SnSiO4 (#5), -0.8% uniaxial strain along [010] by GGA-PBEsol (remark: doubtful) → directional harmonic mean hole mass ⟨1/mh*⟩⁻¹ 6.364 m₀
AuAg3 (Cmmm) by GGA-PBEsol (remark: doubtful: it includes the strain energy of another functional's geometry) → E_form -0.02 eV atom⁻¹
IrPtGeSi (#31), -1% uniaxial strain along [010] by GGA-PBE → volume per atom 15.6 A^3/atom
AuCu3-type In3Y by GGA-PBE → volumetric mass density 7.144 g/cm³, nearest-neighbor distance averaged over all atoms 3.290 Å, lattice parameter a 4.653 Å, mean Y-site bond distance (CN = 12) 3.290 Å; vs experiment: a = 4.592 Å (experimental value quoted from Havinga et al. 1970)